When Rb2PtC2 (P-3m1) is measured, a = 5.369, c = 5.224 Å (diffraction). Within r²SCAN, Rb$_{2}$PtC$_{2}$ (P$\bar{3}$m1) is found to have a volumetric mass density of 4.920 g/cm³, a mean nearest-neighbour distance of 2.165 Å, a lattice parameter a of 5.405 Å, a unit-cell edge length c of 5.203 Å and a ⟨d⟩ from the Rb site to its 9 NNs of 3.399 Å.